First-principles data

At the PBEsol level, a (11-20)-oriented surface of trigonal CdZnNF in #156 (film thickness 6.8 Å) shows a calculated smallest direct gap of 0.217 eV.

According to LDA, a 2D sheet of monoclinic ordered W0.5Mo0.5SSe in #8 (1 ML) has a calculated smallest direct gap of 1.663 eV. As measured, W0.5Mo0.5SSe (alloy, P63/mmc) has an optical gap of 1.74 eV (nanostructure, UV-Vis absorbance).

At the HSE06@PBE level, a (010)-oriented surface of orthorhombic GaAl2PAs2 in #44 (film thickness 12.0 Å) shows a calculated smallest direct gap of 2.319 eV.

According to rev-vdW-DF2, rhombohedral GeSb2Se2Te2 in #160 has a calculated smallest direct gap of 0.354 eV.

According to HSEsol, W2S3Se in P21/m has a calculated smallest direct gap of 1.908 eV.

According to HSEsol, a (100)-oriented surface of tetragonal silver copper oxide (AgCuO) in #95 (film thickness 4.4 Å) has a calculated smallest direct gap of 1.368 eV.

According to r²SCAN, orthorhombic ordered In0.2Al0.8P0.6As0.4 in #44 has a calculated smallest direct gap of 1.668 eV.

According to r²SCAN+D3(BJ), rhombohedral ordered AlTe0.5Se0.5 in #160 has a calculated smallest direct gap of 1.848 eV.

At the PBE level, guanajuatite (Bi2Se3) shows a calculated smallest direct gap of 0.949 eV. Measurements on Bi2Se3 (tetradymite, R-3m) find a band gap of 0.27 eV (298 K).

According to HSE06@PBE, HfO2 in P42/nmc has a calculated smallest direct gap of 6.625 eV. Experimentally, HfO2 (monoclinic, P21/c) has a smallest direct gap of 5.61 eV (powder, 300 K, diffuse reflectance).

According to PBE0@PBE, the (0001) surface of corundum-type In2O3 in R-3c (9.8 Å film) has a calculated smallest direct gap of 3.368 eV. Experiment gives bulk In2O3 (Ia-3) a band gap of 2.7 eV.

According to PBEsol, a (010)-oriented slab of calcium fluoride (CaF2) (~7 Å thick, outermost F replaced by Cl) has a calculated smallest direct gap of 6.036 eV.

At the PBEsol level, a (100)-oriented surface of monoclinic GeSiN2O in #4 (film thickness 9.6 Å) shows a calculated smallest direct gap of 3.042 eV.

At the PBE+D3 level, the (110) surface of MgCdSe2 in I-42d (12.7 Å film) shows a calculated smallest direct gap of 1.949 eV.

According to HSE06@PBE, a (010)-oriented surface of monoclinic ordered Hf0.5Zr0.5O2 in #7 (film thickness 15.1 Å) has a calculated smallest direct gap of 5.344 eV.

According to r²SCAN, a (11-20)-oriented surface of greenockite (CdS) (film thickness 12.6 Å) has a calculated smallest direct gap of 2.087 eV. Experimentally, bulk CdS (P63mc) has a band gap of 2.4 eV (bulk).